CoAg (Cmmm) | EAM (force field) | average volume per atom: 14.3 Å³ per atom
zinc-blende SiC, under biaxial strain of -0.5% in the (001) plane | PET-OMat-S (machine-learned potential) | average volume per atom: 10.4 Å³ per atom [lab value: unstrained SiC (F-43m): volume = 10.35 Å³/atom (diffraction)]
In₃As₂Sb (P1), under biaxial strain of +2.25% in the (010) plane | LDA | average volume per atom: 30.5 Å³ per atom
Sb₂Se₃ (Pnma), under biaxial strain of -1% in the (100) plane | PBE+D3(BJ) | average volume per atom: 26.1 Å³ per atom [lab value: unstrained Sb2Se3 (Pnma): volume = 26.92 Å³/atom (diffraction)]
AlTaO₄ (C2/m), -2.25% axial strain in the [010] direction | r2SCAN | average volume per atom: 11.7 Å³ per atom [lab value: unstrained AlTaO4 (C2/m): volume = 11.73 Å³/atom (diffraction)]
La₂FeAlO₆ (P4/mmm), under an applied pressure of 5 GPa | PBEsol | average volume per atom: 10.6 Å³ per atom
TaCr2 (P63/mmc), at 15 GPa | PBEsol | average volume per atom: 12.8 Å³ per atom [lab value: TaCr2 (P63/mmc) at ambient pressure: volume = 14.11 Å³/atom (diffraction)]
MnFeNi₆ (P4/mmm), under biaxial strain of -2.4% in the (001) plane | MEAM (force field) | average volume per atom: 11.0 Å³ per atom
hexagonal Na₃Sb (P6₃/mmc), under biaxial strain of +1.2% in the (112̄0) plane | PBEsol | average volume per atom: 29.2 Å³ per atom [lab value: unstrained Na3Sb (P63/mmc): volume = 29.48 Å³/atom (diffraction)]
thortveitite-type Mg₂As₂O₇, -1% axial strain in the [100] direction | r2SCAN | average volume per atom: 11.7 Å³ per atom [lab value: unstrained Mg2As2O7 (C2/m): volume = 11.77 Å³/atom (diffraction)]
Sn₄Ge₉C₃ (P3m1) | PBEsol | average volume per atom: 21.0 Å³ per atom
TaNbCN (Cm) | PBEsol | average volume per atom: 10.7 Å³ per atom
InPO4 (Pnma) | r2SCAN | average volume per atom: 12.4 Å³ per atom [lab value: InPO4 (Cmcm): volume = 11.75 Å³/atom (diffraction)]
Nb₂W₂S₇Se (P3m1), +1.5% axial strain in the [11̄00] direction | PBE+D3(BJ) | average volume per atom: 18.5 Å³ per atom
InGaSb₂ (Cm) | PBE | average volume per atom: 33.6 Å³ per atom
Ga₂PAs (Pmn2₁) | PBEsol | average volume per atom: 21.3 Å³ per atom